Computed values

crystal & symmetry & case & experimental value & functional & remark & result \\
\hline
Ba$_2$GaPd$_2$ & Fdd2 & - & - & r²SCAN & - & Bader partial charge averaged over Ba sites 1.14 e; Bader partial charge averaged over Pd sites -0.99 e; Bader partial charge averaged over Ga sites -0.29 e \\
K2ZnSnO4 & I-4 & - & - & r²SCAN & - & effective mass of electrons in the (001) plane 0.42 m_0; m$_e$* along c 0.38 m_0 \\
Co$_2$HfTa & Cmcm & - & - & r²SCAN & - & volume 15.1 Å³ per atom \\
Al$_4$Co$_3$Ni & P4/mmm & - & - & r²SCAN & - & R at λ = 450 nm 38 %; R at λ = 550 nm 45 %; R at λ = 633 nm 48 %; R at λ = 650 nm 48 % \\
AlHfPtRu & I$\bar{4}$m2 & - & - & r²SCAN & - & density of states at the Fermi level with spin-orbit coupling 0.21 per eV per atom; cohesive energy including spin-orbit coupling 6.19 eV/atom \\
ClF$_5$GeO$_2$ & C222$_1$ & - & - & r2SCAN+rVV10 shifted to the HSE06 gap & - & refractive index along the a axis at 589 nm 1.70; refractive index along the b axis at 589 nm 1.51; refractive index n$_c$ at 589 nm 1.73 \\
BaTe$_8$Zr$_4$ & R$\bar{3}$m & - & - & r2SCAN+rVV10 & - & mean Bader atomic volume of barium 30.1 Å3; mean Bader atomic volume of zirconium 15.4 Å3; mean Bader atomic volume of tellurium 44.8 Å3 \\
RbS$_2$Y & R$\bar{3}$m & - & RbS2Y (R-3m): band gap = 4.04 eV (doped, band edge in photoluminescence excitation) & GW (G₀W₀@r2SCAN) & - & calculated smallest direct gap 4.80 eV; QP weight at the VBM 0.78; QP weight at the CBM 0.81; calculated fundamental gap including spin–orbit effects 4.02 eV; calculated direct gap E$_g$,dir with spin-orbit coupling included 4.76 eV \\
BeCoH$_6$Rb$_2$ & P$\bar{3}$m1 & - & - & r²SCAN & - & E$_f$ -0.27 eV/atom \\
F$_{12}$NaTl$_2$V$_3$ & R$\bar{3}$m & - & - & r2SCAN+U & - & ΔE$_{hull}$ 15 meV per atom; calculated density 4.82 g cm⁻³; spin-orbit-corrected formation energy per atom -2.906 eV/atom \\
Ge$_4$La$_2$Pd$_3$Rh & P$\bar{4}$m2 & - & - & r²SCAN & metallic, and in good metals electrons carry most of the heat & B/G ratio 3.84; longitudinal speed of sound 4.38 km s⁻¹; shear sound velocity 1.93 km s⁻¹; average sound speed v$_{avg}$ 2.17 km s⁻¹; θ$_D$ 241 K; minimal lattice thermal conductivity (k$_{min}$) 0.64 W/m·K \\
Ba$_4$Bi$_5$Sn$_2$ & P2/m & tin-119 Mössbauer spectra & - & r2SCAN+rVV10 & - & chemical isomer shift of tin relative to SnO$_2$ or CaSnO$_3$ 2.22 mm/s; electric quadrupole splitting at the tin nucleus 1.40 mm/s; electric field gradient V$_{zz}$ at Sn -16.4 ×10²¹ V/m²; Sn quadrupolar asymmetry parameter η$_Q$ 0.42 \\
AgF$_8$Hg$_2$Pd & P2/m & - & - & r2SCAN shifted to the HSE06 gap & - & refractive index extrapolated to infinite wavelength 1.91; electronic part of the relative permittivity (ε$_{el}$) 3.65; refractive index at 589 nm 2.24; double refraction at long wavelengths 0.169; birefringence Δn at 589 nm 0.309; photon energy at which the direct absorption coefficient reaches 1 μm⁻¹ 1.92 eV \\
PdH$_6$C$_4$O$_4$ & P2$_1$/m & - & - & HSE & - & calculated band gap 2.54 eV \\
AgCrSe$_2$ & R$\bar{3}$m & - & - & r²SCAN & - & Ag–Se nearest-neighbor distance 2.48 Å; Cr–Se nearest-neighbor distance 2.53 Å \\
CrRh4Pt4 & I4/mmm & - & - & r²SCAN & - & absorption cross section per particle volume (C$_{abs}$/V) for a small sphere immersed in water, 400 to 700 nm 8.6 μm²/μm³; absorption cross section per particle volume (C$_{abs}$/V) for a small sphere immersed in water, 700 to 1350 nm 2.2 μm²/μm³ \\